DFT results

We ran BEEF-vdW on Rb2SiH5F (I4mm, #107) and found that its theoretical band gap Eg is 2.9 eV.
We ran DFT-PBEsol on HgGeBi2 (I-42d, #122) (uniaxial strain ε = -0.8% along [110]) and found that its theoretical band gap Eg is 0.0 eV.
We ran N12 on SrLaZn2Si2 (Pmma, #51) and found that its theoretical band gap Eg is 0.0 eV.
We ran evGW@r2SCAN on nitrogen (N) (P6_3/mmc, #194) and found that its theoretical band gap Eg is 15.1 eV. When N2 (Pa-3) is measured, the optical gap is 8.5 eV (film, 6 K, VUV absorption).
When Cd2TaN3 (C2/m, #12) is calculated with DFT (LDA), the theoretical band gap Eg is 1.0 eV.
When UAuGa (P6_3/mmc, #194) is calculated with DFT-HSE06, the theoretical band gap Eg is 0.0 eV.
When Al2InAs3 (Cmc21) (+1.5% uniaxial strain along [001], other dimensions held) is calculated with DFT-HSE06, the theoretical band gap Eg is 1.8 eV.
We ran DFT-HSE06 on NiSb2Se6 (C2/m, #12) and found that its theoretical band gap Eg is 0.0 eV.
When ScKS2O8 (C2/m, #12) (lattice fixed to that of ScAgS2O8) is calculated with DFT-HSE06, the theoretical band gap Eg is 6.3 eV.
When Ba2ScFeO6 (P4/mmm) (spins parallel) is calculated with DFT-HSE06, the theoretical band gap Eg is 0.0 eV.
When Ag7Al (Fm-3m) is calculated with DFT-HSE06, the theoretical band gap Eg is 0.0 eV.
We ran HSE12 on trirutile lithium hexafluorotitanate (+1.6% (100) biaxial strain) and found that its theoretical band gap Eg is 7.3 eV.
When La2Ni4AlSi3 (P-4m2, #115) is calculated with DFT-HSE06, the theoretical band gap Eg is 0.0 eV.
When NiAuAgSn2 (P3m1, #156) is calculated with PBEsol+DMFT, the theoretical band gap Eg is 0.0 eV.
When Cs4CrGeBr12 (R-3m, #166) is calculated with DFT-HSE06, the theoretical band gap Eg is 0.0 eV.
We ran DFT-PBEsol on Zr2Sn2FeCo (P4212) and found that its theoretical band gap Eg is 0.0 eV.